DFT (r2SCAN) gives Zn₃Au₅PdMg₃ [Imm2, No. 44] (+0.5% uniaxial strain along [100]) a lattice parameter a of 4.492 angstrom, a cell parameter along the b axis of 13.44 angstrom, a c lattice constant of 6.425 angstrom, a D_calc of 11.65 g cm⁻³, an average nearest-neighbor distance of 2.722 angstrom and a minimum distance from Pd to its nearest neighbors of 2.703 angstrom.
r2SCAN+D3(BJ) predicts that GaAs₅Se₆Te₃ [P3m1, No. 156] (+3% biaxial strain in the (0001) plane) has a lattice parameter a of 3.974 angstrom, a c lattice constant of 27.23 angstrom, a D_calc of 5.801 g cm⁻³, an average nearest-neighbor distance of 2.715 angstrom, a minimum distance from Te to its nearest neighbors of 2.946 angstrom and a maximum distance from Te to its first-shell neighbors of 2.982 angstrom.
Experiment gives PbCsF3 (R3c) a = 6.85, c = 16.12 Å (diffraction). Experiment gives PbCsF3 (Pm-3m) a density of 6 g/cm³. DFT (r2SCAN) gives PbCsF₃ [R3c, No. 161] a lattice parameter a of 6.894 angstrom, a c lattice constant of 16.06 angstrom, a D_calc of 5.985 g cm⁻³ and an average nearest-neighbor distance of 2.491 angstrom.
DFT (PBEsol) gives AuSb3O6 [P2/m] a lattice parameter a of 4.003 angstrom, a cell parameter along the b axis of 5.486 angstrom, a c lattice constant of 6.820 angstrom, a D_calc of 7.389 g cm⁻³, an average nearest-neighbor distance of 2.090 angstrom and a ∠(a, c) of the conventional cell of 98.95 deg.
DFT (r2SCAN) gives Pt5NiGe3 [Amm2] a lattice parameter a of 3.579 angstrom, a cell parameter along the b axis of 11.52 angstrom, a c lattice constant of 6.526 angstrom, a D_calc of 15.46 g cm⁻³ and an average nearest-neighbor distance of 2.451 angstrom.
r2SCAN+D3(BJ) predicts that SnMo₂Se₆ [Cm, No. 8] (-1.6% biaxial strain in the (001) plane) has a lattice parameter a of 12.74 angstrom, a cell parameter along the b axis of 3.367 angstrom, a c lattice constant of 10.34 angstrom, a D_calc of 6.620 g cm⁻³, an average nearest-neighbor distance of 2.558 angstrom and a minimum distance from Mo to its nearest neighbors of 2.495 angstrom.
r2SCAN+D3(BJ) gives C₁₄H₁₄N₄O₄ [P-1, No. 2] (+3% biaxial strain in the (001) plane) a lattice parameter a of 4.773 angstrom, a cell parameter along the b axis of 8.856 angstrom, a c lattice constant of 8.542 angstrom, a D_calc of 1.492 g cm⁻³, an average nearest-neighbor distance of 1.135 angstrom and a minimum distance from N to its nearest neighbors of 1.253 angstrom.
Experiment gives GaY3O6 (Cmc21) a = 8.843, b = 11.098, c = 5.398 Å (powder, 295 K, X-ray diffraction, on the paper's own axes). hybrid DFT (HSE06) predicts that GaY₃O₆ [Cmc2₁, No. 36] (-1% biaxial strain in the (001) plane) has a lattice parameter a of 8.742 angstrom, a cell parameter along the b axis of 10.97 angstrom, a c lattice constant of 5.423 angstrom, a D_calc of 5.521 g cm⁻³, an average nearest-neighbor distance of 2.023 angstrom and a minimum distance from Y to its nearest neighbors of 2.182 angstrom.
In experiments on UBa2P2O10 (C2/m), a = 12.602, b = 5.388, c = 6.953 Å (293 K, X-ray diffraction, on the paper's own axes). DFT (r2SCAN) predicts that UBa₂P₂O₁₀ [C2/m, No. 12] has a lattice parameter a of 12.63 angstrom, a cell parameter along the b axis of 5.457 angstrom, a c lattice constant of 7.006 angstrom, a D_calc of 5.187 g cm⁻³, an average nearest-neighbor distance of 1.738 angstrom and a ∠(a, c) of the conventional cell of 103.1 deg.
Experimentally, TaNO (baddeleyite (monoclinic), P21/c) has a = 4.967, b = 5.035, c = 5.183 Å (300 K, powder XRD, on the paper's own axes). hybrid DFT (HSE06) gives β-TaNO (at 20 GPa) a lattice parameter a of 4.842 angstrom, a cell parameter along the b axis of 4.962 angstrom, a c lattice constant of 5.053 angstrom, a D_calc of 11.70 g cm⁻³, an average nearest-neighbor distance of 1.991 angstrom and a minimum distance from Ta to its nearest neighbors of 1.980 angstrom.
DFT (r2SCAN) predicts that Hg₄SSe₂Te [Pmm2, No. 25] (at 2 GPa) has a lattice parameter a of 4.344 angstrom, a cell parameter along the b axis of 8.697 angstrom, a c lattice constant of 6.136 angstrom, a D_calc of 8.022 g cm⁻³, an average nearest-neighbor distance of 2.614 angstrom and a mean distance d_avg of the 4 nearest atoms from the Hg site of 2.665 angstrom.
DFT (PBEsol) predicts that ZnRhSr₂N [P4/mmm, No. 123] has a lattice parameter a of 5.320 angstrom, a c lattice constant of 3.778 angstrom, a D_calc of 5.552 g cm⁻³ and an average nearest-neighbor distance of 2.472 angstrom.
DFT (r2SCAN) predicts that AsTe [Fm-3m, No. 225] has a lattice parameter a of 5.903 angstrom, a D_calc of 6.538 g cm⁻³, an average nearest-neighbor distance of 2.952 angstrom, a minimum distance from As to its nearest neighbors of 2.952 angstrom and a maximum distance from As to its first-shell neighbors of 2.952 angstrom.
DFT (r2SCAN) gives MoOs3 [Pmmn] (-0.75% biaxial strain in the (100) plane) a lattice parameter a of 4.385 angstrom, a cell parameter along the b axis of 5.467 angstrom, a c lattice constant of 4.747 angstrom, a D_calc of 19.45 g cm⁻³, an average nearest-neighbor distance of 2.696 angstrom and a minimum distance from Mo to its nearest neighbors of 2.700 angstrom.
DFT (r2SCAN) gives Ti2Nb3Ru5 [P4/mmm] (at 5 GPa) a lattice parameter a of 3.061 angstrom, a c lattice constant of 15.90 angstrom, a D_calc of 9.806 g cm⁻³, an average nearest-neighbor distance of 2.666 angstrom, a minimum distance from Ti to its nearest neighbors of 2.627 angstrom and a maximum distance from Ti to its first-shell neighbors of 2.633 angstrom.
DFT (r2SCAN) gives AgTi₂Zr₂ [Cmmm, No. 65] a lattice parameter a of 4.335 angstrom, a cell parameter along the b axis of 21.14 angstrom, a c lattice constant of 4.272 angstrom, a D_calc of 6.549 g cm⁻³ and an average nearest-neighbor distance of 2.983 angstrom.